First-principles data

Calculations on trigonal Se (selenium) (P3_121, trigonal) with r²SCAN+D3(BJ) yield a calculated largest eigenvalue gap in the neighborhood of the Fermi level of 0.677 eV and a calculated highest occupied to lowest unoccupied eigenvalue gap of 0.677 eV. In experiments on it, the band gap is 1.85 eV (300 K). With DFT (PBEsol), we obtain for a (11-20) slab of rhombohedral NbTaCN (R3m, rhombohedral) (d_slab = 4.7 Å) a work function Φ of 4.2 eV. Calculations on trigonal Ga3InAl2Sb6 (P31m, trigonal) with DFT (PBEsol) yield an energy of mixing ΔE_mix (reference states: InGaSb2 and AlGaSb2, both in space group P3m1) of -2.675 meV per atom. With AM05, we obtain for cubic CoVSi (F-43m, cubic) a calculated bandgap of 0.5 eV. Calculations on the B_N defect (site 1 of 2) in monoclinic Hf5C2N3 (C2/m, monoclinic) (substitution level 1/9) with r2SCAN meta-GGA yield a density of states within about 0.4 eV of the Fermi energy of 0.206 states/eV per atom. With DFT (PBE), we obtain for cubic YLi2 (Fd-3m, cubic) (remark: doubtful: the average over energy may be far from the value at the Fermi level itself, and can even change the other way) a density of states within about 0.4 eV of the Fermi energy of 0.949 states/eV per atom. Calculations on a (110) slab of tetragonal W3NbTa (I4mm, tetragonal) (d_slab = 9.1 Å) with DFT (PBEsol) (remark: doubtful: it includes the strain energy of another functional's geometry) yield a surface energy γ of 3.2 J/m^2. Calculations on orthorhombic MgGeO2 (Pnma, orthorhombic) with r2SCAN meta-GGA yield a mean atomic volume of 13 Å3/atom. With HSE06@PBE, we obtain for trigonal AlSrSiH (P3m1, trigonal) a calculated bandgap of 1.2 eV. Experiment gives it an optical gap of 0.63 eV (at an unstated temperature, by optical absorption). With rev-vdW-DF2, we obtain for the neutral S_Se defect (site 2 of 3) in trigonal PtSeS (P3m1, trigonal) (36-atom simulation cell, with respect to the elemental phases) a ΔE_f of -0.2 eV. With optB88-vdW, we obtain for a sheet of WMoTeSe3 (remark: doubtful) an ionization energy of 5.4 eV. With DFT (PBEsol), we obtain for a (001) slab of cubic ZrB12 (zirconium dodecaboride) (Fm-3m, cubic) (d_slab = 11.1 Å) a surface energy γ of 4.0 J/m^2. Calculations on the (11-20) surface of Al2CTe (R3m) (5.4 Å film) with WC yield an ionization energy of 4.2 eV. Calculations on a (110) slab of tetragonal SiO2 (silica) (I-4, tetragonal) (d_slab = 6.3 Å) with DFT-LDA yield an E_vac − E_CBM of 5.1 eV. Experimentally, SiO2 (phase not stated) has an electron affinity of 0.9 eV. With r2SCAN meta-GGA, we obtain for a sheet of Ga2TeS (remark: doubtful) an ionization energy of 5.7 eV. Calculations on the (110) surface of VW2Si6 (Immm) (8.8 Å film) with r2SCAN meta-GGA yield a density of states within about 0.2 eV of the Fermi energy of 0.514 states/eV per atom.